Calculated properties

ZnMgSeTe [#160]; PBEsol (remark: without LO-TO splitting); top zone-centre optical mode: 256 cm-1
Al₂In₂PSb₃ [#25]; PBEsol (remark: without LO-TO splitting); top zone-centre optical mode: 384 cm-1
SnGe₂O₆ [#21]; rigid-ion Morse (force field) (remark: without LO-TO splitting); top zone-centre optical mode: 1036 cm-1
TiHf₂O₆ [#71], on the lattice of Hf2ZrO6; PBEsol (remark: without LO-TO splitting); top zone-centre optical mode: 630 cm-1
Sn₂KAsBr₂ [#187], +3.6% shear strain between [0001] and [11-20]; PBEsol (remark: without LO-TO splitting); top zone-centre optical mode: 162 cm-1
Pd₃Si₂ [#187]; AM05 (remark: without LO-TO splitting); top zone-centre optical mode: 404 cm-1
Ba3Si2 [P43212]; PBEsol (remark: without LO-TO splitting); top zone-centre optical mode: 342 cm-1
silica [#15], -1.5% uniaxial strain along [010]; PBEsol (remark: without LO-TO splitting); top zone-centre optical mode: 1236 cm-1; vs lab value: unstrained SiO2 (P42/mnm): highest zone-centre phonon 966.2 cm⁻¹ (Raman)
zinc germanium nitride [#156], +2.4% uniaxial strain along [11-20]; PET-OMAD-S (machine-learned potential) (remark: without LO-TO splitting); top zone-centre optical mode: 748 cm-1; vs lab value: unstrained ZnGeN2 (Pna21): highest zone-centre phonon 785.9 cm⁻¹ (single crystal, polarized micro-Raman)
MgAu2SiS4 [Pmn21]; PBE (remark: without LO-TO splitting); top zone-centre optical mode: 498 cm-1
LaLuO3 [P3m1], +1.6% biaxial strain in the (0001) plane, other dimensions held; PBEsol (remark: without LO-TO splitting); top zone-centre optical mode: 522 cm-1
wurtzite GaN [P63mc], -1.5% biaxial strain in the (11-20) plane; PBE+D3 (remark: without LO-TO splitting); top zone-centre optical mode: 693 cm-1; vs lab value: unstrained GaN (P63mc): highest zone-centre phonon 692 cm⁻¹ (300 K, inelastic x-ray scattering)